DFT results

trigonal SnSi5C6 in No. 156, P substitutional on Si (site 4 of 5), 1 out of 15 by PBE+D3(BJ) => calculated width of the largest electronic gap close to EF 0.948 eV, calculated gap between the highest occupied and lowest unoccupied levels 0.000 eV
cubic W4TaY in No. 216 by DFT (PBE) => formation energy from the elements 0.1 eV atom⁻¹
4H-tin(IV) selenide, sheet, 1-layer-thick film by PBE+D3(BJ) => cleavage energy 0.4 J/m2
rock-salt ScS in Fm-3m, (001) surface, 10.3 Å film by DFT (PBEsol) => mean NN distance 2.522 Å, separation of the film's two opposite outermost atomic planes 8.056 Å, minimum interatomic distance 2.459 Å
(101) tetragonal AuAg surface in No. 123, film 9.4 angstroms in thickness by DFT (PBE) => average DOS within approximately ±0.2 eV of the Fermi level 0.306 states/eV per atom
rhombohedral InZnScO4 in No. 160 by DFT (PBEsol) => directionally averaged hole effective mass (harmonic mean) 1.955 m_0
(010) monoclinic SrLiSbS3 surface in No. 14, film 12.4 angstroms in thickness by HSE06@PBE => electron affinity 3.6 eV
Bi4I3Br in Cm, Pb substituting for Bi (site 3 of 4), 1 in 12 by SevenNet-0 (machine-learned potential) (remark: doubtful: it includes the strain energy of another functional's geometry) => ΔE_sub -0.5 eV
(11-20) rhombohedral ScGaN2 surface in No. 160, film 6.6 angstroms in thickness by DFT (PBE) => calculated band gap 1.7 eV
SiO2 in P213 by r2SCAN meta-GGA => calculated width of the largest electronic gap close to EF 6.399 eV, calculated gap between the highest occupied and lowest unoccupied levels 6.399 eV; vs measured: SiO2 (phase not stated): band gap = 9.0 eV (300 K)
(100) orthorhombic NbTaN2 surface in No. 44, film 8.9 angstroms in thickness by MACE-MPA-0 (machine-learned potential) => surface formation energy 2.6 J/m2
(11-20) hexagonal barium silicide surface in No. 191, film 4.1 angstroms in thickness by DFT (PBE) (remark: doubtful: it includes the strain energy of another functional's geometry) => surface formation energy 0.5 J/m2
cotunnite-type lead difluoride by r2SCAN meta-GGA => a-axis lattice constant 6.408 Å, unit-cell parameter b 3.879 Å, cell length c 7.665 Å, density 8.548 g cm⁻³, mean NN distance 2.441 Å, minimum interatomic distance 2.436 Å; vs measured: a = 6.447, b = 3.902, c = 7.651 Å (cotunnite (alpha), powder, 300 K, Pnma setting, x-ray diffraction, on the paper's own axes), density = 8.44 g/cm³ (orthorhombic, 298 K)
WMoSe3Te in P3m1 by r2SCAN meta-GGA => calculated width of the largest electronic gap close to EF 0.759 eV, calculated gap between the highest occupied and lowest unoccupied levels 0.759 eV
(11-20) trigonal FeMnTe2 surface in No. 164, film 8.3 angstroms in thickness by DFT (PBE) => vacuum work function 4.7 eV
monoclinic SnSi7 in No. 8 by revPBE => calculated band gap 0.2 eV
Ni2GeSi in Pmc21 by SevenNet-0 (machine-learned potential) => atomic volume 13 Å^3/atom
(010) monoclinic SnGe3Se2Te2 surface in No. 8, film 6.2 angstroms in thickness by DFT-LDA => electron affinity 4.3 eV
monoclinic Te5Se in No. 5 by PBE+D3(BJ) => mean nearest-neighbour (NN) distance of tellurium for a coordination number of 2 2.868 Å, mean nearest-neighbour (NN) distance of selenium for a coordination number of 2 2.704 Å
(010) orthorhombic Si3Ge surface in No. 44, H-passivated thin film, t = 12.9 Å by DFT (PBE) => film thickness t between the outermost non-hydrogen atom centers 10.40 Å, shortest distance between non-H atoms 2.355 Å
tetragonal thallium indium selenide in No. 140, Zn substitutional on In, 1 out of 8 by SevenNet-l3i5 (machine-learned potential) => ΔE_sub 0.4 eV
(100) orthorhombic WTiO5 surface in No. 31, film 3.8 angstroms in thickness by HSEsol => valence band maximum below the vacuum level 8.1 eV
(110) alpha-elemental tin surface in No. 227, H-passivated thin film, t = 11.6 Å by DFT (PBEsol) => electron affinity 4.1 eV
(110) cubic lithium iodide surface in No. 225, film 17.0 angstroms in thickness by PBEsol+D3 => surface formation energy 0.4 J/m2
(110) B2 iron monoaluminide surface, film 8.3 angstroms in thickness by DFT-LDA => average DOS within approximately ±0.2 eV of the Fermi level 1.082 states/eV per atom, spin polarization near EF -60.72 %, max. atomic spin moment ms 1.711 μ_B
PdNiSi2 in Pmn21 by DFT (PBE) => average DOS within approximately ±0.2 eV of the Fermi level 0.291 states/eV per atom
orthorhombic Mo3WSe8 in No. 25, neutral antisite Se on the Mo sublattice (site 2 of 3), 24-atom supercell, referenced to the pure elements by r2SCAN meta-GGA (remark: doubtful: it includes the strain energy of another functional's geometry) => E_f 5.8 eV
(100) orthorhombic CoFeB2 surface in No. 31, film 9.0 angstroms in thickness by DFT (PBE) => average DOS within approximately ±0.2 eV of the Fermi level 0.585 states/eV per atom, spin polarization near EF -54.98 %, max. atomic spin moment ms 2.022 μ_B
(110) tetragonal InAgTi2 surface in No. 99, film 7.0 angstroms in thickness by DFT-LDA => vacuum work function 4.4 eV
(11-20) α-lithium metaaluminate surface in No. 166, film 7.0 angstroms in thickness by DFT (PBE) => electron affinity 2.4 eV
orthorhombic WNb in No. 67 by MACE-MPA-0 (machine-learned potential) => formation energy from the elements 0.0 eV atom⁻¹
β-Ge3N4 in P63/m, Bi substituting for Ge, 1 in 12 by DFT (PBEsol) (remark: doubtful) => total spin moment ms of the cell 0.499 μ_B, max. atomic spin moment ms 0.088 μ_B